{"formula": "LaIr2Ga3", "sg": "P6/mmm", "xc": "DFT-r2SCAN", "energy of formation [eV per atom]": -0.63}
{"formula": "MgHg2ZnGa6As6Se4", "sg": "Pm", "xc": "r2SCAN+rVV10", "density [g/cm³]": 5.80, "energy above competing phases [meV/atom]": 39, "cohesive energy [eV/atom]": 3.14}
{"formula": "VS", "sg": "Pmmn", "xc": "DFT-HSE06", "calculated band gap [eV]": 2.14}
{"formula": "PbO", "sg": "Aem2", "xc": "DFT-r2SCAN", "volume [Å³ per atom]": 20.3, "experiment": "PbO (P4/nmm): volume = 19.83 Å³/atom (295 K, diffraction)"}
{"formula": "ZnInSbTe", "sg": "Pmn2_1", "xc": "r2SCAN+rVV10", "net moment [μB per atom]": 0.00}
{"formula": "RbTl2BiSe3", "sg": "P2_13", "case": "(110) facet", "xc": "r2SCAN+rVV10", "surface energy [J/m²]": 0.34}
{"formula": "Mg3CdSe4", "sg": "P-43m", "xc": "r2SCAN+rVV10", "net moment [μB per atom]": 0.00}
{"formula": "Cu2CdSiSe2S2", "sg": "C2", "xc": "r2SCAN+rVV10", "bulk modulus [GPa]": 78}
{"formula": "(CPSF6)(C2PF6)(C2SF6)14", "sg": "P1", "xc": "r2SCAN+rVV10", "energy of formation [eV per atom]": -1.19}
{"formula": "Ba3W2O9", "sg": "R-3c", "case": "(01-12) facet", "xc": "band alignment in G0W0 (on r2SCAN's bands)", "ionisation energy by G0W0 at the most stable face [eV]": 7.52, "electron affinity by G0W0 [eV]": 1.88}
{"formula": "NH4AgAl2(NH3)F8", "sg": "P1", "xc": "DFT-r2SCAN", "shear modulus [GPa]": 24, "Young's modulus [GPa]": 61}
{"formula": "HfSe2I2", "sg": "C2/m", "xc": "r2SCAN+rVV10", "volume [Å³ per atom]": 32.3}
{"formula": "AlTaO4", "sg": "P2/c", "xc": "DFT-r2SCAN", "bulk modulus [GPa]": 231}
{"formula": "Ba3SiTe5", "sg": "I4/mcm", "xc": "DFT-r2SCAN", "volume [Å³ per atom]": 37.5}
{"formula": "Ag3TaTe4", "sg": "P-43m", "case": "(100) facet, against: TiO2", "xc": "r2SCAN+rVV10", "semilocal ionisation energy [eV]": 4.47, "semilocal electron affinity [eV]": 3.05}
{"formula": "Cs2SrCaI6", "sg": "P21/c", "xc": "DFT-r2SCAN", "net moment [μB per atom]": 0.00}
{"formula": "Ti6GaC3", "sg": "P2_1/m", "xc": "DFT-r2SCAN", "density [g/cm³]": 4.97, "energy above competing phases [meV/atom]": 106, "cohesive energy [eV/atom]": 6.10, "states at Fermi level [per eV per atom]": 0.49}
{"formula": "Ti3Si5Sb", "sg": "Pmmn", "xc": "DFT-r2SCAN", "shear modulus [GPa]": 113, "Young's modulus [GPa]": 263}
{"formula": "AgNbO3", "sg": "C2/m", "xc": "DFT-r2SCAN", "flatness of the equilibrium shape": 1.11, "share of the equilibrium shape on its main form of face [%]": 59, "mean surface energy of the equilibrium shape [J/m²]": 0.59, "formation energy of a 5 nm particle [eV per atom]": -2.022, "sphericity of the equilibrium shape": 0.87}
{"formula": "NiIr11PtCdSn12Bi2", "sg": "R3m", "xc": "DFT-r2SCAN", "density [g/cm³]": 12.66, "energy above competing phases [meV/atom]": 31, "cohesive energy [eV/atom]": 4.99, "states at Fermi level [per eV per atom]": 0.39}
{"formula": "Bi4Ti3O12", "sg": "I-43d", "xc": "r2SCANh", "volume [Å³ per atom]": 16.5, "experiment": "Bi4Ti3O12 (Fmmm): volume = 12.97 Å³/atom (diffraction)"}
{"formula": "CoNiSi", "sg": "P63/mmc", "xc": "DFT-r2SCAN", "largest atomic moment [μB]": 1.38, "magnetisation [T]": 0.00, "size of the spin polarisation at Fermi level [%]": 0.00, "lead of parallel spins over the best other order [meV per magnetic atom]": -62}
{"formula": "Bi2HfS5", "sg": "Pnma", "xc": "r2SCAN+rVV10", "energy of formation [eV per atom]": -0.93}
{"formula": "Sr3Y8CuF32", "sg": "Pm", "xc": "r2SCAN0", "density [g/cm³]": 4.67, "energy above competing phases [meV/atom]": 57}
{"formula": "Li2Mg2SiTeS4", "sg": "Imm2", "xc": "DFT-HSE06", "calculated band gap [eV]": 2.72}
{"formula": "YHfTaO6", "sg": "P2_1/c", "case": "(001) facet, against: SiC", "xc": "HSE06, as a correction to r2SCAN", "remark": "about 0.5 eV less on a face of like energy", "ionisation energy by HSE06 [eV]": 8.51, "electron affinity by HSE06 [eV]": 2.54}
{"formula": "TlZnScSe3", "sg": "P6_3mc", "xc": "DFT-HSE06", "calculated band gap [eV]": 1.55}
{"formula": "TaFeGe", "sg": "Pnma", "xc": "DFT-r2SCAN", "density [g/cm³]": 11.79, "energy above competing phases [meV/atom]": -18, "cohesive energy [eV/atom]": 5.78, "states at Fermi level [per eV per atom]": 0.44}
{"formula": "AgAlGeS4", "sg": "Pc", "case": "(010) facet", "xc": "the study of adsorption in HSE06+D4 (starting from r2SCAN's structures)", "adsorption energy of CO by HSE06+D4 [eV]": -0.65}
{"formula": "Li2HgSn2F12", "sg": "P312", "xc": "r2SCAN+rVV10", "energy of formation [eV per atom]": -2.70}
{"formula": "Li2NbNi9Zn4Sb2", "sg": "I4/mmm", "xc": "DFT-r2SCAN", "bulk modulus [GPa]": 93}
{"formula": "Ni2SiAs", "sg": "P2_1/c", "xc": "DFT-r2SCAN", "density [g/cm³]": 6.96, "energy above competing phases [meV/atom]": 86, "cohesive energy [eV/atom]": 4.55, "states at Fermi level [per eV per atom]": 0.40}